Computed values

- Ba2CaTeO6 in Fm-3m, at 12 GPa: DFT-PBEsol calculated band gap 4.0 eV
- hexagonal lanthanum oxide in P-3m1, (0001) biaxial strain, ε = +0.5%: PBE+D3(BJ) V/N 17 Å³/atom; vs expt.: unstrained La2O3 (Ia-3): volume 18.62 Å³/atom (diffraction)
- PtPdGeSi in Pmc21: RPBE electronic density of states near the Fermi level (within about 0.2 eV) 0.277 states/eV per atom
- tin carbide in R-3m: PET-OMAD-S (machine-learned potential) lowest optical-branch frequency at the BZ center (negative for an imaginary mode) 36.30 1/cm
- Sn2CSi5 in Cmm2, at 3 GPa: PBE+D3 calculated band gap 0.0 eV
- ordered In0.5Ga0.5N in P3m1, (0001) biaxial strain, ε = +1.5%: GFN1-xTB (tight binding) lowest optical-branch frequency at the BZ center (negative for an imaginary mode) 78.71 1/cm
- niobium: DFT-PBE unit-cell edge length a 3.313 angstrom, density 8.488 g/cm3, average distance from each atom to its closest neighbor 2.869 angstrom; vs expt.: a = 3.3 Å (bcc, 273 K), density 8.57 g/cm³ (at STP)
- vanadium nitride in Fm-3m: DFT-PBEsol total DOS at the Fermi energy 0.824 states/eV per atom, mean carrier speed at the Fermi energy 4.737 10⁵ m/s
- Cu4In3GaO8 in C2/m: MACE-MPA-0+D3(BJ) (machine-learned potential) lowest optical-branch frequency at the BZ center (negative for an imaginary mode) 57.42 1/cm
- GeSSe, isolated sheet, in the SnSSe lattice: DFT-PBE E_vac − E_CBM 6.2 eV
- Ag2PbGeTe4 in Ama2: AM05 V/N 31 Å³/atom
- copper(II) selenide in F-43m: DFT-PBEsol electronic density of states near the Fermi level (within about 0.2 eV) 0.778 states/eV per atom, mean carrier speed at the Fermi energy 5.462 10⁵ m/s, shear modulus (VRH average) 9.62 GPa, Young's modulus E in the Hill approximation 27.75 GPa, elastic tensor component C11 86.76 GPa, elastic tensor component C12 77.56 GPa
- Sr2Hg4TlIn in R-3m, ε = -3.6% along [0001], all other strain components zero: DFT (LDA) electronic density of states near the Fermi level (within about 0.2 eV) 0.444 states/eV per atom
- orthorhombic tridymite (silica) in C2221, [001], [010] shear strain component = +2.25%: DFT-PBEsol calculated smallest valence-to-conduction band gap at the same k-point 5.447 eV; vs expt.: unstrained SiO2 (P42/mnm): optical gap 8.75 eV (single crystal, 290 K, optical absorption threshold)
- SnCdSeTe in Pmn21: DFT (LDA) (remark: doubtful: the gap is so narrow that the bands may be inverted) directional harmonic mean hole mass ⟨1/mh*⟩⁻¹ 0.380 m_0
- ZrGe2SiO8 in C2/m: DFT (LDA) calculated band gap 2.4 eV
- ordered PtS0.5Se1.5, isolated sheet, strained +2.4% along both in-plane axes: DFT-PBEsol strain energy 13.12 meV per atom, average in-plane stress (tensile positive) 2.231 N/m
- In2AlP2As in Imm2: PBE0@PBE calculated smallest valence-to-conduction band gap at the same k-point 2.423 eV
- zinc-blende Sn0.5Ge0.5: DFT (LDA) V/N 28 Å³/atom
- TlAlPAs in R3m: DFT-PBE E_f -0.1 eV per atom
- NiAuIn2 in P2/m, (100) biaxial strain, ε = +0.75%: DFT-PBE (remark: doubtful) strain energy 0.773 meV per atom
- KBiTi2O6 in Fm-3m, at 2 GPa: revPBE calculated smallest valence-to-conduction band gap at the same k-point 1.719 eV; vs expt.: K0.5Bi0.5TiO3 (alloy, P4mm) at ambient pressure: optical gap 3.01 eV (ceramic, direct, UV-visible)
- KZnCoF6 in C2/m: PBE+U V/N 15 Å³/atom
- ScBiAl2O6 in R3, -1.6% [0001] uniaxial strain: DFT-PBE static dielectric constant κ 30
- NaMgAlS3 in C2/c: DFT-PBEsol (remark: doubtful) directional harmonic mean hole mass ⟨1/mh*⟩⁻¹ 0.842 m_0
- InGaAlN3 in P3m1, +2.4% uniaxial strain along [0001], other dimensions held: HSE06@PBE calculated smallest valence-to-conduction band gap at the same k-point 1.719 eV
- Y2InN3 in P-3m1, at 10 GPa: DFT-PBEsol elastic tensor component C33 354.4 GPa, elastic tensor component C44 106.3 GPa
- Na3BiNi2O6 in C2/m: PBE+U total magnetic moment per atom 0.3 Bohr magnetons per atom
- Hf4AuCuAl6 in C2/m: DFT-PBEsol minimum first-shell distance around Al 2.509 angstrom, first-shell Al bond distance (max.) 3.087 angstrom
- ordered MgGa0.5Al1.5O4 in Cm, +1.5% [010] uniaxial strain: MACE-MPA-0 (machine-learned potential) strain energy 0.898 meV per atom, uniaxial stress (tension positive) 1.866 GPa
- Au2TiMoO6 in P4/mmm, on the lattice of Ag2TiMoO6: PBEsol+U (remark: doubtful) electronic density of states near the Fermi level (within about 0.2 eV) 0.222 states/eV per atom
- MnTe2O6 in P21/c: PBE+U E_f -1.6 eV per atom